Calculated properties

Compound; Symmetry; Method; Remark; ΔHf [eV/atom]; measured
chalcopyrite CdGeP2; I-42d; MS2; doubtful: it includes the strain energy of another functional's geometry; -0.10; formation enthalpy -97.2 kJ/mol
tetragonal SnCdNaKS4; I-4, tetragonal; SCAN+rVV10; -; -1.01; -
rhombohedral Al4CdP4S; R3m, rhombohedral; DFT (PBEsol); -; -0.59; -
monoclinic Al6SbAsTe4; C2/m, monoclinic; r2SCAN meta-GGA; -; -0.21; -
tetragonal Pt4Ta3; I4/mmm, tetragonal; DFT (PBEsol); -; -0.67; -
monoclinic Al4Se3S2; C2/m, monoclinic; DFT-LDA; doubtful: it includes the strain energy of another functional's geometry; -0.81; -
tetragonal AlCuFe; P4/nmm, tetragonal; HSE06 hybrid DFT; -; -0.19; -
tetragonal HfSn2O4; P42/mbc, tetragonal; N12; doubtful: it includes the strain energy of another functional's geometry; -2.24; -
hexagonal AgCsTe; P-6m2, hexagonal; DFT-LDA; -; -0.65; -
trigonal Ga2Zn2LuSr; P-3m1, trigonal; DFT (PBEsol); -; -0.49; -
orthorhombic Mg2SiO4; Cmc21, orthorhombic; SCAN+rVV10; -; -3.01; Mg2SiO4 (Pnma): formation enthalpy -2177 kJ/mol, or -3.223 eV/atom (298 K, Kubaschewski's thermochemical tables)
orthorhombic NiBaSO; Cmcm, orthorhombic; HSE06 hybrid DFT; -; -1.42; -
rhombohedral CdPb3STe3; R3m, rhombohedral; DFT-LDA; -; -0.39; -
cubic AlPtNiTi; F-43m, cubic; DFT-LDA; doubtful: it includes the strain energy of another functional's geometry; -0.81; -
LaPdZn2Si; Imm2; TM; -; -0.62; -
hexagonal Zn3CuY3Si2; P-62m, hexagonal; PET-OMat-S (machine-learned potential); -; -0.59; -
orthorhombic GaLaTeSe; Pmc21, orthorhombic; PET-OMat-S (machine-learned potential); -; -1.26; -
monoclinic HgSn2Pb2S5; Cm, monoclinic; WC; doubtful: it includes the strain energy of another functional's geometry; -0.42; -
trigonal Mo2S3Se; P3m1, trigonal; DFT-LDA; doubtful: it includes the strain energy of another functional's geometry; -1.11; -
monoclinic CdK2Br4; C2/m, monoclinic; DFT (PBEsol); -; -1.48; -
tetragonal LiSrO2; P4/mmm, tetragonal; r²SCAN-L; -; -2.04; -
monoclinic HSbS2; C2/m, monoclinic; rVV10; -; -0.29; -
cubic Cd2LaCa; Fm-3m, cubic; DFT (PBEsol); -; -0.37; -
rhombohedral Zn3Mg2O5; R3m, rhombohedral; DFT-LDA; -; -2.07; -
hexagonal SnPt2Mg4Ge; P-6m2, hexagonal; r2SCAN meta-GGA; -; -0.58; -
rhombohedral ZnSe2C2O6F6; R-3, rhombohedral; SevenNet-0+D3(BJ) (machine-learned potential); -; -1.11; -
cubic GaLiRb2F6; Fm-3m, cubic; MS2; doubtful: it includes the strain energy of another functional's geometry; -2.76; -
trigonal Bi2Ni2LaBa; P-3m1, trigonal; TPSS; doubtful: it includes the strain energy of another functional's geometry; -0.51; -
Hf3Rh6Zn2Ga; Immm; DFT (PBEsol); -; -0.85; -
PdAuCu2; R3m; DFT (PBEsol); -; -0.01; -
SrZnGa4; P6/mmm; PET-OMAD-S (machine-learned potential); -; -0.26; -
orthorhombic TaZrSi; Imma, orthorhombic; r2SCAN meta-GGA; -; -0.48; -